| Crystal | Symmetry | Case | Functional | Remark | Result | expt. |
|---|---|---|---|---|---|---|
| AlFeMnMo | F-43m | (110) surface plane, 4.1 Å film | rev-vdW-DF2 | - | density of states within about 0.2 eV of the Fermi level 1.249 states/eV per atom; spin polarisation near the Fermi level -15.61 %; largest spin moment on one atom 2.143 μB | - |
| Zn3RhCa2 | P63/mmc | - | r2SCAN+SOC | - | density of states within about 0.4 eV of the Fermi level 0.485 states/eV per atom | - |
| NaH3O2 | Pbca | nanosheet, 1 layer | rVV10 | - | ionization energy 5.76 eV | - |
| nickel tantalate (NiTa2O6) | P42/mnm | Bi substitutional on Ta, 1 in 8 | DFT-r2SCAN | - | net spin moment of the cell 8 μB; largest spin moment on one atom 1.689 μB | - |
| ZnSnSeTe | - | neutral Sn on the Zn site in a sheet, 36-atom cell | SOGGA | doubtful | ionization energy 5.34 eV | - |
| Sr2Mg2Zn3AuGa4 | Cm | - | MACE-MPA-0 (machine-learned potential) | - | volume 21.5 Å³ per atom | - |
| Fe9Ti2Y | R-3m | neutral Fe vacancy (10-fold site), 36-atom cell | DFT-r2SCAN | doubtful | mean outward shift of the defect site's first shell of neighbours -0.017 Å; largest shift of a host atom 0.169 Å | - |
| Rh2CaBaGe2 | P4mm | - | DFT (LDA) | - | density of states within about 0.4 eV of the Fermi level 0.541 states/eV per atom | - |
| PtRhScY | P4mm | - | PET-OMAD-S (machine-learned potential) | - | bulk modulus 124 GPa | - |
| SnCdAg2Te3Se | Cm | - | M06-2X | - | onset of strong absorption (10 per μm) 3.352 eV; reflectance at 589 nm 19.75 %; refractive index at 589 nm 2.600; extinction coefficient at 589 nm 0.000; refractive index at 193 nm 2.913; extinction coefficient at 193 nm 1.224 | - |
| Co9WTa2 | - | thin (0001)-oriented layer, about 12 Å thick ({111} on the underlying cubic axes), with Ru for the outermost Co | DFT-HSE06 | - | theoretical band gap 0.00 eV | - |
| CuAlSnSe4 | I-4 | Bi substituting for Sn, 1 in 5 | DD-RSH-CAM | - | theoretical widest gap near the Fermi level 0.992 eV; theoretical gap between filled and empty levels 0.718 eV; net spin moment of the cell 1 μB; largest spin moment on one atom 0.137 μB | undoped CuAlSnSe4 (tetragonal): band gap 1.9 eV |
| SnPb7Se8 | P-1 | neutral Se vacancy (site 2 of 4), 32-atom cell, from the pure elements | MACE-MPA-0 (machine-learned potential) | - | formation energy 1.78 eV | - |
| NiP2 | Pnnm | Ag substituting for Ni, 25% Ag | DFT-PBEsol | - | density of states within about 0.4 eV of the Fermi level 0.355 states/eV per atom | - |
| AlCoTi | P63/mmc | Ga substitutional on Al (site 1 of 2), 1 in 12 | DFT-PBEsol | doubtful: the average over energy may be far from the value at the Fermi level itself, and can even change the other way | density of states within about 0.4 eV of the Fermi level 0.379 states/eV per atom | - |
| Zn2Si2PSb2As | C2 | - | PET-MAD-S 1.6+D3(BJ) (machine-learned potential) | - | formation energy -0.12 eV per atom | - |
| AlInS2 | C2 | (100) surface plane, 5.0 Å film | HSEsol | - | electron affinity 2.71 eV | - |
| V2Mo2S7Te | P3m1 | neutral Mo vacancy (6-fold site), 36-atom cell | SOGGA | - | density of states within about 0.4 eV of the Fermi level 0.502 states/eV per atom; spin polarisation near the Fermi level -11.57 %; net spin moment of the cell 4.361 μB; largest spin moment on one atom 0.737 μB | - |
| VNbO4 | C2/m | (001) surface, 18.7 Å film | GAM | - | magnetic moment 0.33 μB per atom | - |
| Pb3CdSSe3 | - | neutral Pb-on-Cd antisite in a sheet, 32-atom cell | DFT-PBEsol | doubtful | ionization energy 4.51 eV | - |
| Cd2Sn2P3As | C2 | - | DFT-r2SCAN | - | density 4.990 g/cm³; mean distance to the nearest neighbour 2.548 Å; lattice constant a 13.13 Å; lattice constant b 5.971 Å; lattice constant c 6.000 Å; β of the conventional cell 117.0 ° | - |
| GaB2 | P6/mmm | - | DFT-PBEsol | - | density of states within about 0.4 eV of the Fermi level 0.167 states/eV per atom | - |
| Mg2ZnN2 | I4/mmm | (110) surface, 8.8 Å film | PET-OMat-S+D3(BJ) (machine-learned potential) | - | surface energy 0.99 J/m² | - |
| YHfPt4Ga2 | P-6m2 | - | r2SCAN+SOC | - | density of states within about 0.2 eV of the Fermi level 0.458 states/eV per atom | - |
| LuScO3 | P63/mmc | La substituting for Sc, 1 in 6 | DFT-r2SCAN | doubtful: two programs disagree under PBEsol | substitution energy 1.58 eV | - |
| MnBaCO3F2 | P63/m | - | DFT-HSE06 | - | lattice constant a 4.924 Å; lattice constant c 10.01 Å | a = 4.912, c = 9.919 Å (diffraction) |
| Sn2Au3Pd2 | C2/m | (010) surface plane, 8.7 Å film | WC | - | work function 4.50 eV | - |
| In5AlAs3Sb3 | Amm2 | - | DFT-HSE06 | - | theoretical band gap 0.00 eV | - |
| Zn5Pd2Ir | I4/mmm | - | DFT-r2SCAN | - | lattice constant a 3.903 Å; lattice constant c 14.51 Å | - |
| PtAs | P-3m1 | neutral Pt vacancy, 36-atom cell | DFT-HSE06 | - | density of states within about 0.4 eV of the Fermi level 0.348 states/eV per atom | - |
| ZnCo2ScGe2 | P-3m1 | Al substitutional on Co, 1 in 12 | DFT (LDA) | doubtful: it includes the strain energy of another functional's geometry | substitution energy 1.02 eV | - |
| Ni3PdB2 | Fmm2 | - | DFT-PBEsol | - | lowest optical phonon at the zone centre (negative if imaginary) 37.37 cm⁻¹ | - |